Calculated properties

compound & symmetry & system & method & remark & result & measured \\
\hline
Sc₃InAlN₅(110) surface & #107 & 6.7 Å thick & DFT-PBE & - & calculated band gap E_g 1.00 eV & - \\
Al₄NPAs₂ & #8 & - & mBJ & - & calculated largest eigenvalue gap in the neighborhood of the Fermi level 0.643 eV; calculated E_gap (HOMO-LUMO) 0.643 eV & - \\
luzonite-type Ga₃InP₄ & - & neutral Ga vacancy, relative to the pure elements, supercell of 32 atoms & DFT-PBEsol & - & formation energy E_f 4.22 eV & - \\
δ-tungsten mononitride & #187 & neutral W vacancy, N-rich limit, 36-atom supercell & DFT-PBEsol & - & formation energy E_f -3.25 eV & - \\
PdSe₂ (palladium diselenide) & #61 & As-for-Se substitution, substituted fraction x = 1/16 & r²SCAN+rVV10 & - & substitution energy E_sub -0.29 eV & - \\
Li₂TiF₆ (lithium hexafluorotitanate) & #136 & (001)-oriented surface, 4.5 Å thick & DFT-r2SCAN & - & electron affinity (EA) 3.64 eV & - \\
TiSi (titanium monosilicide) & #65 & Nb-for-Ti substitution, 6.25% Nb substitution & PW91 & - & electronic DOS in a window of about ±0.4 eV centered on the Fermi energy 0.586 states/eV per atom & - \\
LiZnN & - & (110) film, about 10 Å thick & rVV10 & - & VBM depth below vacuum 4.00 eV & - \\
rutile tin dioxide & #136 & - & DFT (LDA) & - & calculated band gap E_g 0.60 eV & band gap = 3.5 eV (n-type electrode) \\
GeSiO₄(100) surface & #31 & 8.4 Å thick & PBE+D3(BJ) & doubtful: it includes the strain energy of another functional's geometry & surface energy 2.37 J/m^2 & - \\
Sn₁₂Si₇Ge & #6 & - & DFT-PBE & doubtful: it includes the strain energy of another functional's geometry & enthalpy of formation 0.14 eV per atom & - \\
Pb₃S₂Se & #164 & neutral Se vacancy, relative to the pure elements, supercell of 36 atoms & DFT-PBEsol & - & formation energy E_f 2.07 eV & - \\
CsSnICl2 & P4/mmm & - & WC & doubtful: it includes the strain energy of another functional's geometry & enthalpy of formation -1.34 eV per atom & - \\
rock-salt RbH & Fm-3m & neutral Rb vacancy, 32-atom cell & DFT-PBEsol & - & net spin magnetisation per cell 0.971 μ_B; maximum atom-resolved spin moment 0.036 μ_B & - \\
OsSe₂ (osmium diselenide) & #205 & S-for-Se substitution, substituted fraction x = 1/16 & MACE-MPA-0 (machine-learned potential) & - & substitution energy E_sub -0.14 eV & - \\
Ni₃RuSi₈ & #221 & - & DFT-PBE & doubtful & electronic DOS in a window of about ±0.4 eV centered on the Fermi energy 0.214 states/eV per atom & - \\
AlCu & #187 & - & DFT-r2SCAN & - & calculated band gap E_g 0.00 eV & AlCu (C2/m): band gap = 0 eV (metallic, no gap) \\
Mo3VS8 & Imm2 & W substituting for Mo (site 2 of 2), 1 in 6 & PBE+D3(BJ) & - & electronic DOS in a window of about ±0.4 eV centered on the Fermi energy 0.239 states/eV per atom & - \\
Hf2Mo2CN & Cmmm & - & DFT-PBE & - & electronic DOS in a window of about ±0.4 eV centered on the Fermi energy 0.601 states/eV per atom & - \\
Hg₄ZnTe₅ & #8 & neutral Hg vacancy (site 4 of 4), relative to the pure elements, supercell of 30 atoms & rSCAN & doubtful: it includes the strain energy of another functional's geometry & formation energy E_f 1.71 eV & - \\
PtCu₅(100) surface & #12 & 10.5 Å thick & AM05 & - & electronic DOS in a window of about ±0.2 eV centered on the Fermi energy 0.364 states/eV per atom & - \\
Bi₂O₂Se (bismuth oxyselenide) & #139 & (101)-oriented surface, 11.1 Å thick & DFT-PBEsol & - & VBM depth below vacuum 4.60 eV & Bi2O2Se (I4/mmm): ionisation energy = 5.1 eV (n-type, valence band level) \\
tetragonal LaC2 & I4/mmm & - & LAK & - & electronic DOS in a window of about ±0.4 eV centered on the Fermi energy 0.319 states/eV per atom & - \\
AuSn₂ & #61 & - & DFT-PBE & - & cell volume per atom 25.5 Å³/atom & volume = 23.88 Å³/atom (diffraction) \\